Calculated properties

Na2FeSnS4 (Fmm2) / PET-OMat-S (machine-learned potential) / formation energy -0.66 eV atom⁻¹
PbAt$_{2}$ (No. 166) / DD-r²SCANH / calculated smallest valence-to-conduction band gap at the same k-point 2.519 eV
ordered MoSe$_{0.25}$Te$_{1.75}$ (No. 156), -2.4% biaxial strain in the (0001) plane / r²SCAN+rVV10 / elastic strain energy 15.69 meV per atom / mean in-plane stress σ$_{∥}$ (positive = tensile) -4.217 GPa
ScBi$_{2}$Se$_{4}$ (No. 166) / r²SCAN+rVV10 / near-Fermi-level density of states (DOS, window half-width ≈ 0.2 eV) 0.411 states/eV per atom / elastic stiffness coefficient c$_{11}$ 81.11 GPa / elastic stiffness coefficient c$_{12}$ 29.78 GPa / elastic stiffness coefficient c$_{13}$ 27.57 GPa / elastic stiffness coefficient c$_{33}$ 77.56 GPa / elastic stiffness coefficient c$_{44}$ 1.60 GPa
Ti6AgAu (Pm-3) / DFT-HSE06 (remark: doubtful: it includes the strain energy of another functional's geometry) / formation energy -0.13 eV atom⁻¹
B$_{4}$P$_{3}$Bi (No. 121) / SOGGA11 / Debye temperature (elastic) 662.0 K
Ta6VFe (Pmmm) / PBEsol+DMFT / calculated energy gap 0.00 eV
Ac2O3 (P-3m1), -1% biaxial strain in the (0001) plane / DFT-HSE06 / strain component in the direction normal to (0001) 1.195 %
La3Y2LuO9 (P3m1) / r²SCAN+rVV10 / calculated smallest valence-to-conduction band gap at the same k-point 3.968 eV
Rb$_{3}$TaSe$_{4}$ (No. 217) / DFT-r2SCAN / m$_{h}$* (harmonic average over directions) 1.271 m_0
alpha-Li$_{3}$Sb, +2.4% biaxial strain in the (0001) plane / PBE0@PBE / calculated energy gap 1.65 eV; vs experiment: Li3Sb (hexagonal, P63/mmc): band gap 1.0 eV (n-type photocathode)
TaIr (No. 63) / DFT-r2SCAN / formation energy -0.65 eV atom⁻¹
Cs$_{2}$Rb$_{2}$KCuBi$_{2}$ (No. 166) / DFT-HSE06 / formation energy -0.35 eV atom⁻¹
CrTe (No. 119) / DFT-PBEsol (remark: not the ground state) / volume per atom 25.1 A^3/atom; vs experiment: CrTe (P63/mmc): volume 21.31 Å³/atom (diffraction)
PuRh$_{3}$ (No. 221) / DFT-HSE06 (remark: doubtful) / near-Fermi-level density of states (DOS, window half-width ≈ 0.2 eV) 1.655 states/eV per atom
Mg$_{2}$Zn$_{3}$Te$_{2}$O$_{3}$ (No. 1) / DFT-r2SCAN / m$_{e}$* 0.17 m_0
Au$_{2}$AgSb (No. 123) / SevenNet-l3i5 (machine-learned potential) / elastic stiffness coefficient c$_{11}$ 92.19 GPa / elastic stiffness coefficient c$_{12}$ 87.64 GPa / elastic stiffness coefficient c$_{13}$ 49.36 GPa / elastic stiffness coefficient c$_{33}$ 132.3 GPa / elastic stiffness coefficient c$_{44}$ -0.30 GPa
PdNi$_{5}$ (No. 12) / DFT-PBEsol / calculated energy gap 0.00 eV
Hf$_{3}$O (No. 155) / DFT-PBEsol (remark: doubtful) / volume per atom 16.6 A^3/atom
GeSe$_{2}$ (No. 122), on the lattice of GeS2 / DFT-PBEsol / minimum optical phonon frequency ω$_{min}$ at the Γ point (imaginary modes negative) 59.50 cm⁻¹
SrLaAgS$_{2}$Se (No. 63) / GW (G₀W₀@r²SCAN) / calculated smallest valence-to-conduction band gap at the same k-point 2.961 eV
Lu2Pb2O7 (Fd-3m), at 4 GPa / CHGNet 0.3.0 (machine-learned potential) / volume per atom 13.3 A^3/atom
Ti$_{6}$Cr$_{5}$Al (No. 71) / MS-PBEl / near-Fermi-level density of states (DOS, window half-width ≈ 0.4 eV) 1.031 states/eV per atom / spin polarization near E$_{F}$ -55.00 % / largest single-site spin moment (m$_{max}$) 1.969 μB
AgGaSe$_{2}$ (No. 40) / DFT-HSE06 (remark: doubtful: it includes the strain energy of another functional's geometry) / formation energy -0.50 eV atom⁻¹; vs experiment: AgGaSe2 (I-42d): formation enthalpy -239.4 kJ/mol (298 K, EMF)
BeCu$_{2}$GeS$_{4}$ (No. 40) / DFT-HSE06 / median optical transition energy 6.968 eV / total energy with respect to the I$\bar{4}$-ordered phase 38.34 meV per atom
NbCo2Cu (I4/mmm), on the lattice of MoCo2Cu / DFT-HSE06 / calculated energy gap 0.00 eV
Np (No. 129) / DFT-r2SCAN / polycrystalline P-wave velocity 3.889 km/s / speed of sound (shear waves, polycrystal) 2.119 km/s / Debye temperature (elastic) 267.7 K; vs experiment: Np (Pnma): longitudinal speed of sound 3.34 km/s (polycrystal, 298 K, Ultrasonic pulse overlap), transverse speed of sound 2 km/s (polycrystal, 298 K, Ultrasonic pulse overlap), Debye temperature 163 K (298 K, calorimetric)
FeRh$_{4}$AgGa$_{2}$ (No. 123) / DFT-r2SCAN / near-Fermi-level density of states (DOS, window half-width ≈ 0.2 eV) 0.407 states/eV per atom / spin polarization near E$_{F}$ -28.55 % / largest single-site spin moment (m$_{max}$) 3.378 μB
VAu (No. 11) / PBEsol+SOC (remark: doubtful) / near-Fermi-level density of states (DOS, window half-width ≈ 0.2 eV) 0.815 states/eV per atom
Zr$_{4}$C$_{2}$PO (No. 166) / DFT (LDA) (remark: doubtful: it includes the strain energy of another functional's geometry) / formation energy -1.57 eV atom⁻¹
Pb2In2O5 (Immm) / DFT-r2SCAN (remark: doubtful) / m$_{h}$* (harmonic average over directions) 2.208 m_0
GeBiSbSe$_{4}$, two-dimensional crystal / sX-LDA (remark: doubtful) / electron affinity 6.02 eV